Simulation summary

Crystal & Symmetry & System & Method & Remark & ΔE_f [eV per atom] & experiment \\
\hline
rhombohedral AlInO3 & No. 161 & - & DFT-PBE & doubtful: it includes the strain energy of another functional's geometry & -2.2 & - \\
monoclinic Hf3S2Se2Te2 & No. 12 & - & rev-vdW-DF2 & - & -1.3 & - \\
rhombohedral InAlGa2O6 & No. 146 & - & PBE+D3 & doubtful: it includes the strain energy of another functional's geometry & -2.2 & - \\
HfTiGeSi3 & C2 & - & DFT-PBE & doubtful: it includes the strain energy of another functional's geometry & -0.5 & - \\
Ni2CdPb & P-6m2 & - & DFT-PBEsol & doubtful: it includes the strain energy of another functional's geometry & 0.0 & - \\
spinel LiTi2S4 & - & - & DFT-r2SCAN & doubtful & -1.6 & - \\
hexagonal Mg2Ni & - & - & MACE-MPA-0 (machine-learned potential) & - & -0.2 & formation enthalpy -39.57 kJ/mol, or -0.1367 eV/atom (calorimetry) \\
TiTaSi2 & P-6m2 & - & PET-OMAD-S (machine-learned potential) & - & -0.5 & - \\
trigonal NbVN2 & No. 156 & - & MACE-MPA-0 (machine-learned potential) & doubtful: it relaxed to a cell whose proportions differ from the given one's by over 8% & -0.9 & - \\
rhombohedral HfTi2N3 & No. 155 & - & DFT-PBE & doubtful: it includes the strain energy of another functional's geometry & -1.3 & - \\
CaCl2-type CaBr2 & Pnnm & - & MS2 & doubtful: it includes the strain energy of another functional's geometry & -2.2 & formation enthalpy -161.3 kcal/mol, or -2.332 eV/atom \\
orthorhombic MoOS & No. 65 & - & DFT-PBE & - & -1.1 & - \\
rhombohedral TaNbC2 & No. 166 & - & DFT-r2SCAN & - & -0.7 & - \\
monoclinic Y2Sc2AlIn3N8 & No. 3 & - & DFT (LDA) & doubtful: it includes the strain energy of another functional's geometry & -1.2 & - \\
orthorhombic Ru3PtO8 & No. 65 & - & SevenNet-l3i5 (machine-learned potential) & - & -0.9 & - \\
GaAlP2 & Pmc21 & - & PET-OMAD-S (machine-learned potential) & - & -0.5 & - \\
monoclinic Nb3WS4Se4 & No. 8 & - & DFT-PBE & doubtful: it includes the strain energy of another functional's geometry & -0.9 & - \\
monoclinic KAg3Se2 & No. 12 & - & DFT-PBEsol & - & -0.4 & - \\
Bi2Sc3InSb2Te12 & - & 2D sheet & DFT-PBE & - & -0.6 & - \\
LiSbSe2 & Cm & - & PET-MAD-S 1.6 (machine-learned potential) & - & -0.7 & - \\
monoclinic GeSi3O8 & No. 10 & - & DFT-r2SCAN & - & -2.6 & - \\
tetragonal FeS (iron(II) sulfide) & No. 129 & 2D sheet, 1L nanosheet & DFT (LDA) & - & -0.6 & - \\
monoclinic YAlGaN3 & No. 9 & - & r²SCAN+rVV10 & doubtful: it includes the strain energy of another functional's geometry & -1.4 & - \\
Ge2SbGaTe5 & P3m1 & - & DFT (LDA) & doubtful: it includes the strain energy of another functional's geometry & -0.1 & - \\
2H-AuAlO2 & - & - & DFT-PBE & - & -1.9 & - \\
LaSnPb2 & P4/mmm & - & vdW-DF & doubtful: it includes the strain energy of another functional's geometry & -0.4 & - \\
Ti2Sn2S4TeSe3 & - & sheet & DFT-PBE & - & -0.7 & - \\
trigonal AlScO3 & No. 156 & 2D sheet, 1L nanosheet & MACE-MPA-0+D3(BJ) (machine-learned potential) & - & -3.2 & - \\
trigonal B2NP & No. 156 & - & revPBE & doubtful: it includes the strain energy of another functional's geometry & -0.3 & - \\
Tl4Se3S & Fmm2 & - & optB86b-vdW & doubtful: it includes the strain energy of another functional's geometry & -0.3 & - \\
hexagonal Ga2SeS & No. 186 & - & PBE+D3(BJ) & - & -0.6 & - \\
antifluorite lithium oxide & - & - & DFT-PBE & - & -1.9 & formation enthalpy -597.9 kJ/mol (cubic, 298.15 K) \\